Simulation summary

When NiNa₅O₂S (space group P4/mmm, No. 123) is calculated with HSE06, the largest absolute integrated magnetization in any Ni atomic sphere is 0.92 μB. We ran r2SCAN + spin-orbit coupling on Rb2Te (space group P63/mmc) and found that its valence-band spin splitting is 0.00 meV, its VB spin-splitting coefficient α is 0.00 eV Å, its conduction-band spin splitting is 0.00 meV and its conduction-band spin-splitting constant α is 0.00 eV Å. We ran r²SCAN on Hf2Ir3Al9 (space group Cmcm) and found that its L* value is 78, its a* (CIELAB colour) is 1, its CIELAB yellow-blue coordinate b* is 3 and its C* is 3. We ran r²SCAN on Rh₂Ni₃Fe₃ (space group Pmmm, No. 47) and found that its magnetisation μ0M is 1.57 T and its spin polarization ratio at the Fermi level is -52 %. Experimentally, MnNaAs (P4/nmm) has an ordered moment of 4 μB (tetragonal Cu2Sb-type, powder, for Mn, neutron diffraction). When MnNaAs (space group P4/nmm, No. 129) is calculated with r²SCAN, the largest local spin moment inside an integration sphere is 3.96 μB. When Rb2Y2Te3Se (space group P3m1) is calculated with r2SCAN shifted to the HSE06 gap + spin-orbit coupling, the n∞ is 2.42, the high-frequency dielectric constant ε∞ is 5.86, the refractive index at 589 nm is 2.70, the optical birefringence (λ → ∞) is 0.126, the 589 nm birefringence is 0.240 and the photon energy at which the direct absorption coefficient reaches 1 μm⁻¹ is 2.63 eV. When CrZnO₄ (space group Cmcm, No. 63) is calculated with r²SCAN, the bulk modulus is 80 GPa. When GaBaPO (space group P3m1, No. 156) is calculated with r²SCAN, the Ga quadrupolar coupling constant CQ (absolute value) is 16.0 MHz, the highest-frequency Ga NQR line is 8.00 MHz, the principal component of the electric field gradient at the phosphorus site is -7.22 ×10²¹ V/m², the asymmetry parameter η of the P EFG tensor is 0.00, the principal component of the electric field gradient at the oxygen site is 7.12 ×10²¹ V/m² and the asymmetry parameter η of the O EFG tensor is 0.00. We ran r2SCAN+rVV10 on C₁₈H₁₂ClN₅ (space group P1̄, No. 2) and found that its formation energy from the elements is 0.05 eV/atom. We ran r²SCAN on Hf4AlP (space group P4/mcc) and found that its DOS at the Fermi level (SOC included) is 0.39 per eV per atom and its atomisation energy per atom including spin-orbit effects is 5.89 eV/atom. When Al₁₂Ga₃Ag (space group P4/mmm, No. 123) is calculated with r²SCAN (remark: elastically unstable), the elastic tensor component C11 is 115 GPa, the elastic tensor component C12 is 46.5 GPa, the elastic tensor component C13 is 66.0 GPa, the elastic tensor component C33 is 151 GPa, the elastic tensor component C44 is 31.8 GPa and the elastic tensor component C66 is -38.4 GPa. We ran r²SCAN on Pd6Au2Sb (space group C2/m) and found that its principal component of the electric field gradient at the antimony site is -10.3 ×10²¹ V/m², its asymmetry parameter η of the Sb EFG tensor is 0.80, its Sb quadrupolar coupling constant CQ (absolute value) is 136 MHz and its highest-frequency Sb NQR line is 37.0 MHz.